First-principles data

Mn2NiGaN [P4/mmm]
functional: GGA-PBEsol
DOS within ~0.2 eV of E_F: 0.570 states/eV per atom
spin polarization near the Fermi level: -0.34 %
largest on-site spin moment: 1.606 μ_B

tetragonal ordered Mg0.5Zn0.5Cl2 [P-4m2], uniaxial [110] strain of +1%
functional: DFT-LDA
electron band mass: 0.41 m_e

cubic perovskite SnPbO3
functional: optB88-vdW
atomic volume: 13.8 Å3/atom
expt.: SnPbO3 (Fd-3m): volume = 15.39 Å³/atom (diffraction)

B2 PdZr [Pm-3m]
functional: DFT-LDA
DOS within ~0.2 eV of E_F: 1.208 states/eV per atom
average band velocity magnitude at E_F: 4.720 10⁵ m/s

rock salt ZnO, under biaxial strain of +1.6% in the (001) plane
functional: GGA-PBEsol
wavenumber of the lowest-lying optical phonon at the Brillouin zone centre (negative if imaginary): 176.8 cm-1
mean clamped-ion dielectric constant: 5.474
direction-averaged n(0): 2.340
double refraction (n_e − n_o): -0.003
expt.: unstrained ZnO (P63mc): electronic permittivity = 3.7; unstrained ZnO (zincite, P63mc): refractive index = 2.013 (at 589 nm), size of the birefringence = 0.016 (at 589 nm, natural crystal, 99.63% ZnO)

cubic TiSiO4 [F-43m]
functional: GGA-PBEsol
compression modulus: 116 GPa

B3NP2 [Imm2]
functional: HSE06@PBE
theoretical band gap: 1.47 eV

AgAlSeS [I212121]
functional: vdW-DF-cx
wavenumber of the lowest-lying optical phonon at the Brillouin zone centre (negative if imaginary): -28.15 cm-1